Q: What does DFT-PBE give for Cd2Se3Zn (#44) (with the lattice vectors of Cd2ZnS3)?
A: The conduction-band effective mass is 0.09 m_0.

Task: estimate the CHGNet 0.3.0 (machine-learned potential) result for h-FeLuO3 (#185) (-1.6% uniaxial deformation along [0001]).
Answer: E_strained − E_unstrained 1.848 meV atom⁻¹ and uniaxial tensile stress (negative in compression) -2.822 GPa

Q: What does DFT-PBEsol give for Mg2PbSeTe2 (#44) (+2% uniaxial deformation along [010])?
A: The mean atomic volume is 35 A^3/atom.

Task: estimate the r²SCAN+D3(BJ) result for HSe (#92).
Answer: c13 8.43 GPa, c33 17.04 GPa, c44 9.64 GPa and Poisson's ratio (Voigt–Reuss–Hill average) 0.296

Task: estimate the PET-MAD-S 1.6 (machine-learned potential) result for Mg2Zn3O5 (I-4m2).
Answer: mean atomic volume 12 A^3/atom

Q: What does GFN1-xTB (tight binding) give for PtRu11 (#25) (-0.75% uniaxial deformation along [100])?
A: The E_strained − E_unstrained is 0.754 meV atom⁻¹ and the uniaxial tensile stress (negative in compression) is -2.547 GPa.

Q: What does DFT-PBEsol give for Co7Ni (Pmm2) (-1.5% biaxial strain in the (001) plane)?
A: The mean atomic volume is 10 A^3/atom.

Q: What does DFT-PBE give for AlGa3O6 (#8) (+3.6% uniaxial deformation along [100]) (remark: doubtful)?
A: The harmonic mean of the directional hole effective masses is 3.527 m_0.

Task: estimate the DFT-r2SCAN result for Lu2Zn17 (#166) (+0.8% biaxial strain parallel to (0001)).
Answer: mean atomic volume 15 A^3/atom
Experimentally, unstrained Lu2Zn17 (R-3m) has a volume of 15.85 Å³/atom (diffraction).

Q: What does DFT-PBE give for AuFeOTe (Cmme) (-1.5% biaxial strain in the (001) plane)?
A: The maximum local spin moment is 3.108 μ_B, the E_strained − E_unstrained is 4.748 meV atom⁻¹ and the average in-plane stress (tensile positive) is -2.757 GPa.

Q: What does DFT-PBEsol give for AlGaIn4Sb6 (#8)?
A: The formation energy is -0.1 eV per atom.

Task: estimate the r²SCAN+D3(BJ) result for Nb3S8Ta (#187).
Answer: formation energy -1.3 eV per atom

Task: estimate the PET-MAD-S 1.6 (machine-learned potential) result for B2Ga2InN5 (#119).
Answer: c44 126.6 GPa, Poisson's ratio (Voigt–Reuss–Hill average) 0.271, polycrystalline P-wave velocity 8.148 km/s, v_t (polycrystal) 4.569 km/s and Debye temperature (elastic) 713.0 K

Task: estimate the AM05 result for CGe2Pb (#187).
Answer: DOS within ~0.2 eV of E_F 0.111 states/eV per atom

Q: What does DFT-PBEsol give for Si?
A: The computed bandgap is 0.5 eV.
Experimentally, it has a band gap of 1.12 eV (diamond cubic, 300 K, absorptance spectroscopy with Tauc analysis).

Q: What does revPBE+D3(BJ) give for AlCu2GaO4 (#164) (under uniaxial strain of +2% in the [0001] direction, other dimensions fixed)?
A: The computed smallest valence-to-conduction band gap at the same k-point is 2.052 eV.

Task: estimate the PBE0@PBE result for zinc-blende BeS (#216).
Answer: computed smallest valence-to-conduction band gap at the same k-point 7.515 eV

Q: What does DFT-PBE give for C2Ge2Si3Sn (#8) (+0.5% biaxial strain parallel to (010))?
A: The mean atomic volume is 17 A^3/atom.

Q: What does SevenNet-l3i5 (machine-learned potential) give for half-Heusler HfNiSi (remark: without LO-TO splitting)?
A: The top zone-centre optical mode is 277 cm⁻¹.

Task: estimate the PET-OMAD-S (machine-learned potential) result for KNO3 phase IV (Pnma) (+1% biaxial strain in the (001) plane).
Answer: E_strained − E_unstrained 0.275 meV atom⁻¹ and average in-plane stress (tensile positive) 0.277 GPa

Q: What does CHGNet 0.3.0 (machine-learned potential) give for Cd2PH (P-6m2) (at 6 GPa)?
A: The mean atomic volume is 19 A^3/atom.

Task: estimate the PET-OMat-S+D3(BJ) (machine-learned potential) result for BaLaBiCl8 (C2) (-1% uniaxial strain along [010]).
Answer: mean atomic volume 26 A^3/atom

Q: What does PET-MAD-S 1.6+D3(BJ) (machine-learned potential) give for Nb4As3P (C2)?
A: The formation energy is -0.9 eV per atom.

Task: estimate the GFN1-xTB (tight binding) result for CoNi2Si6 (#164) (+1.5% biaxial strain parallel to (0001)).
Answer: mean atomic volume 15 A^3/atom

Q: What does PBE+U give for LiNiI3O9 (P-1)?
A: The mean atomic volume is 15 A^3/atom.

Q: What does SCAN give for PbZn2SeTe2 (Cm) (remark: doubtful: it includes the strain energy of another functional's geometry)?
A: The formation energy is -0.4 eV per atom.

Q: What does DFT-PBEsol give for a sheet of GeSb2Te4 (remark: doubtful)?
A: The electron affinity χ is 4.7 eV.

Task: estimate the DFT-r2SCAN result for HfO2 (P42/nmc).
Answer: E − E(P21/c) 48.00 meV atom⁻¹

Task: estimate the DFT-r2SCAN result for CaO3Pb (#140).
Answer: formation energy -1.9 eV per atom

Task: estimate the MS2 result for Hg3S2Se (P-3m1) (remark: doubtful).
Answer: DOS within ~0.2 eV of E_F 0.421 states/eV per atom

Q: What does DFT-r2SCAN give for L10-ordered GaMn (at 3 GPa)?
A: The lowest zone-centre optic mode frequency (negative when imaginary) is 193.5 cm⁻¹.

Q: What does DFT-PBE give for CoGe4Lu2 (#63)?
A: The maximum local spin moment is 0.000 μ_B.